Simulation summary

Au2RbK in Fm-3m, (110)-oriented surface, film thickness 14.5 Å by PBE+D3 → E_surf 0.45 J m⁻²
Al2SrSi2 in P-3m1, (11-20)-oriented surface, film thickness 6.3 Å by GGA-PBE → work function Φ 3.77 eV
W2S3Se in P3m1, P_S defect (site 3 of 3), substituted fraction x = 1/12 by PET-OMat-S (machine-learned potential) (remark: doubtful: it includes the strain energy of another functional's geometry) → energy of substitution 1.30 eV
Hf4As2O4BrCl in P1 by GGA-PBE → density 8.758 g/cc, average nearest-neighbor distance 2.257 angstrom, a-axis length 5.731 angstrom, b-axis length 5.780 angstrom, lattice parameter c 5.978 angstrom, average distance from Cl to its 3 nearest neighbors 2.729 angstrom
MnLiAs in P4/nmm by GGA-PBEsol → a-axis length 4.070 angstrom, lattice parameter c 6.039 angstrom; vs experiment: a = 4.263, c = 6.179 Å (neutron powder diffraction)
Cu4Ni in C2/m, (100)-oriented surface, film thickness 7.1 Å by LDA → work function Φ 4.97 eV
Zr3GeO8 in I-42m by rigid-ion Morse (force field) → volume per atom 11.1 Å³/atom; vs experiment: volume 10.91 Å³/atom (diffraction)
MAX-phase InZr2N, Mo_Zr defect, substituted fraction x = 1/16 by r²SCAN → energy of substitution 2.45 eV
Hf2Zr2TiAlN6 in C2 by GGA-PBEsol → density 8.965 g/cc, average nearest-neighbor distance 2.132 angstrom, a-axis length 5.423 angstrom, b-axis length 9.373 angstrom, lattice parameter c 5.417 angstrom, angle β between the conventional lattice vectors a and c 110.0 °
HfTiNi2Sn2 in Pmn21, (110) surface, 7.6 Å film by GGA-PBE → calculated Eg 0.00 eV
ZnCdPt2 in P4/mmm by GGA-PBEsol → a-axis length 2.909 angstrom, lattice parameter c 7.244 angstrom; vs experiment: a = 2.9, c = 7.24 Å (diffraction)
C40 moly disilicide by r²SCAN+D3(BJ) → volume per atom 13.1 Å³/atom; vs experiment: MoSi2 (I4/mmm): volume 13.42 Å³/atom (diffraction)
ZrSi4GeN8 in I-4 by GGA-PBEsol (remark: doubtful: it includes the strain energy of another functional's geometry) → formation enthalpy -0.98 eV per atom
Al3CoRu2 in Cmmm, (100)-oriented surface, film thickness 6.2 Å by r²SCAN → DOS near EF (about ±0.2 eV) 0.773 states/eV per atom
In2Cd2MgSiO8 in Cm by HSE06@PBE → calculated Eg 2.46 eV
AgCuAl in Imm2, (100) surface, 6.0 Å film by LDA → calculated Eg 0.00 eV
NiAg3, (111) film, about 9 Å thick, with Pt for the outermost Ag by GGA-PBEsol → DOS near EF (about ±0.2 eV) 1.207 states/eV per atom, near-EF spin polarization -60.58 %, maximum site-projected spin moment 0.603 Bohr magnetons
ZrTaIr2Si2 in Pmn21 by PET-OMat-S (machine-learned potential) → volume per atom 15.5 Å³/atom
Al2GaInN4 in P-42m, Sn_In defect, substituted fraction x = 1/4 by HSE03 (remark: doubtful) → net magnetic moment of the simulation cell (spin only) 0.008 Bohr magnetons, maximum site-projected spin moment 0.000 Bohr magnetons
marcasite-type FeSe2 in Pnnm, neutral Se-on-Fe antisite, 24-atom cell by rSCAN → net magnetic moment of the simulation cell (spin only) 2 Bohr magnetons, maximum site-projected spin moment 0.450 Bohr magnetons
β-cristobalite SiO2 in I-42d, (110) surface, 12.5 Å film by PBE+D4 → E_surf 2.08 J m⁻²; vs experiment: SiO2 (phase not stated): mean surface energy 0.307 J/m² (silica)
SiGe in P-6m2, +0.8% biaxial strain in the (0001) plane by GGA-PBEsol → a-axis length 3.938 angstrom, lattice parameter c 6.425 angstrom
NiCoSi2 in Pmm2, (110)-oriented surface, film thickness 8.6 Å by GGA-PBEsol → E_surf 1.50 J m⁻²
wurtzite InP in P63mc, neutral O interstitial, 36-atom cell by GGA-PBE → maximum displacement of a host atom from its unrelaxed position 0.575 angstrom
ZnMgO2 in P-6m2, N_O defect (next to 3 Mg and 2 Zn), substituted fraction x = 1/16 by GGA-PBE → energy of substitution 5.20 eV
In4NAs3 in R3m, (11-20) surface, 6.1 Å film by LDA → CBM depth below vacuum 4.70 eV
SnSi2Ge3 in Imm2, (010)-oriented surface, hydrogen-terminated film, 12.1 Å thick by GGA-PBEsol → surface energy γ relative to the bulk crystal and gas-phase H2 0.273 J m⁻²
Ca3S2Se in P-6m2, (11-20)-oriented surface, film thickness 8.0 Å by r²SCAN+rVV10 → CBM depth below vacuum 2.20 eV
Ga4AlAs2P2Sb in Cm by SevenNet-l3i5 (machine-learned potential) → polycrystalline shear modulus in the Voigt-Reuss-Hill approximation 32.86 GPa, Young's modulus (Voigt–Reuss–Hill average) 84.08 GPa, highest Γ-point phonon frequency of the simulation cell 391.5 cm^-1, energy relative to the composition-weighted average of Ga4AlAs4Sb and Ga4AlP4Sb in their Cm forms -4.352 meV atom⁻¹, Poisson's ratio (Voigt–Reuss–Hill average) 0.280, empirically estimated Vickers hardness 4.961 GPa
In6P3SbAs2 in P31m, (10-10)-oriented surface, film thickness 19.2 Å by PBE+D3(BJ) → calculated Eg 0.67 eV
La2SSe2 in P-6m2, (11-20)-oriented surface, film thickness 4.6 Å by PET-MAD-S 1.6 (machine-learned potential) → E_surf 0.51 J m⁻²
Ga6Te3SeS2, sheet by PET-OMAD-S (machine-learned potential) → formation enthalpy -0.41 eV per atom